DFT results

1. cesium silver chloride CsAgCl₂ (P4/mbm, No. 127): r2SCAN+rVV10 mean atomic volume 32.1 Å^3/atom; vs observed: CsAgCl2 (Cmcm): volume = 29.84 Å³/atom (diffraction)
2. Al3O4F (P-3): HSE06 calculated bandgap 8.26 eV
3. F9 Fe2 Sb1 (C2, No. 5): PBE net magnetization 0.00 μB per atom
4. Bi2 Ge2 O7 (P1̄, No. 2): r²SCAN formation energy -1.59 eV atom⁻¹
5. K1 N1 O2 (Cm, No. 8): r2SCANh formation energy -0.96 eV atom⁻¹; vs observed: formation enthalpy = -370.2 kJ/mol, or -0.9592 eV/atom (monoclinic, 298 K)
6. VReF6 (R-3): r2SCAN+U+rVV10 largest site-resolved magnetic moment 2.20 μ_B, volume magnetization μ0M 0.00 T, E(lowest non-FM order) − E(FM) -59 meV per magnetic atom
7. Na2PtTe2 (Cmc21): r²SCAN net magnetization 0.00 μB per atom
8. zinc manganese oxide Zn₂Mn₃O₈ (R3̄m, No. 166): derived from a Pourbaix diagram (r2SCAN+U, with tabulated energies of ions and oxides) largest thermodynamic driving force for aqueous decomposition at pH 14 over the 0.6 to 1.5 V potential window, normalized per Mn atom 0.98 eV
9. IrF6 (R-3): r²SCAN calculated bandgap 1.45 eV
10. Rb3SbS4 (Cmc21): HSE06 calculated bandgap 3.41 eV
11. Cs2MnVF6 (Fm-3m): r2SCAN+U formation energy -3.03 eV atom⁻¹
12. tetragonal YOF: HSE06 calculated bandgap 6.70 eV; vs observed: YOF (R-3m): band gap = 7.2 eV (powder)
13. barium calcium iridium hydride BaCaIrH₅ (P4mm, No. 99): r²SCAN formation energy -0.67 eV atom⁻¹
14. manganese zirconium vanadium oxide MnZrV₂O₈ (I4̄m2, No. 119): r2SCAN+U calculated minimum direct energy gap 1.94 eV
15. Li2ScAl (Fm-3m): PBE crystal density 2.11 g/cm³, energy relative to the most stable decomposition products 63 meV per atom, cohesive energy Ec 2.85 eV atom⁻¹, density of states at the Fermi level 0.28 per eV per atom
16. scandium titanium germanide ScTiGe (I4/mmm, No. 139): r²SCAN mean atomic volume 18.7 Å^3/atom
17. As1 B2 Na1 O6 (R3̄, No. 148): r²SCAN net magnetization 0.00 μB per atom
18. sodium scandium telluride NaScTe₂ (Pnma, No. 62): r²SCAN mean atomic volume 28.5 Å^3/atom
19. TcSi (Pm-3m): r2SCAN+rVV10 formation energy -0.44 eV atom⁻¹
20. LuSBr (P21/c): r²SCAN mean atomic volume 24.7 Å^3/atom
21. B2 K3 Li2 Na1 O6 (C2, No. 5): PBE mean atomic volume 13.6 Å^3/atom
22. B1 Ba2 C3 N3 (R3m, No. 160): r²SCAN formation energy -0.53 eV atom⁻¹
23. As1 Cl1 Te1 (P3m1, No. 156): r2SCAN+rVV10 formation energy -0.41 eV atom⁻¹
24. Al2 O8 P1 V1 (P222₁, No. 17): r2SCAN+U net magnetization 0.00 μB per atom